[r²SCAN] orthorhombic Au2CuMn [Pmmn, No. 59]: normalized volume derivative of the magnetic moment, (V/M)(dM/dV) = 0.25, bulk modulus −V(∂P/∂V) = 134 GPa
[r²SCAN] monoclinic silver metaphosphate [P21/c, No. 14]: minimum P–O interatomic distance = 1.49 Å, minimum Ag–O interatomic distance = 2.24 Å
[r²SCAN] Mg6CuIn [I4/mmm]: elastic constant C11 = 68.1 GPa, elastic constant C12 = 24.7 GPa, elastic constant C13 = 44.7 GPa, elastic constant C33 = 54.8 GPa, elastic constant C44 = 30.0 GPa, elastic constant C66 = 26.4 GPa
[HSE06] LaZnFeSnO6 [Pc]: calculated band-gap energy = 3.93 eV
[r²SCAN shifted to the HSE06 gap] Bi4Ge3O12 [I-43d]: static index of refraction (electronic only) = 2.01, electronic contribution to the dielectric constant = 4.05, refractive index at a wavelength of 589 nm = 2.06, constringence = 28, absorption threshold for vertical transitions at α = 1 μm⁻¹ = 4.99 eV, calculated E_onset − Eg = 0.03 eV; vs experiment: refractive index = 2.15 (quoted scintillator value), electronic permittivity = 4.33 (at room temperature, by infrared reflectivity, on a single crystal)
[r²SCAN] tetragonal FeNbTi2 [P4/mmm, No. 123]: DOS(EF) = 0.71 per eV per atom
[r²SCAN+rVV10] monoclinic BiKS3Sn [P21/m, No. 11]: calculated smallest valence-to-conduction band separation at the same k-point = 1.77 eV, calculated band gap in the presence of spin-orbit coupling = 1.19 eV
[HSE06] tetragonal FrNb3O10Ra2 [P4/mmm, No. 123]: calculated band-gap energy = 2.87 eV
[r²SCAN] hexagonal C3Hf4Sn [P63/mmc, No. 194]: Hf-5d N(EF) per eV per Hf atom = 0.42, Sn-5s N(EF) per eV per Sn atom = 0.017, Sn-5p N(EF) per eV per Sn atom = 0.16, C-2p N(EF) per eV per C atom = 0.076
[GW (G0W0@r²SCAN)] orthorhombic AlP3Si [Pnma, No. 62]: calculated smallest valence-to-conduction band separation at the same k-point = 1.99 eV, QP renormalization factor Z_VBM = 0.77, renormalisation factor Z at the conduction-band minimum = 0.79
[r²SCAN] monoclinic Mg2Ni9P3 [C2/c, No. 15]: average volume of magnesium atoms by Bader partitioning = 5.2 Å^3, average volume of nickel atoms by Bader partitioning = 12.0 Å^3, average volume of phosphorus atoms by Bader partitioning = 13.8 Å^3
[HSE06] orthorhombic H8O8P2 [Pccn, No. 56]: calculated smallest valence-to-conduction band separation at the same k-point = 7.69 eV, calculated band gap in the presence of spin-orbit coupling = 7.45 eV
[r²SCAN] monoclinic C5NbTi5 [C2/m, No. 12]: interband imaginary permittivity ε″ at 0.5 eV = 41, interband imaginary permittivity ε″ at 0.75 eV = 29, interband imaginary permittivity ε″ at 1 eV = 24, interband imaginary permittivity ε″ at 1.25 eV = 23, interband imaginary permittivity ε″ at 1.5 eV = 26, interband imaginary permittivity ε″ at 2 eV = 16
[r²SCAN with spin–orbit coupling] SnSe [Cmcm]: electronic band gap at the r2SCAN+SOC level = 0.45 eV; vs experiment: SnSe (orthorhombic distorted rock salt): band gap = 0.9 eV (300 K, indirect)
[r²SCAN] PrP5O14 [P21/c]: average volume of praseodymium atoms by Bader partitioning = 16.8 Å^3, average volume of phosphorus atoms by Bader partitioning = 2.9 Å^3, average volume of oxygen atoms by Bader partitioning = 16.2 Å^3
[r²SCAN] monoclinic AgMg8Pt2 [C2/m, No. 12]: Pt-5d N(EF) per eV per Pt atom = 0.11, Ag-4d N(EF) per eV per Ag atom = 0.022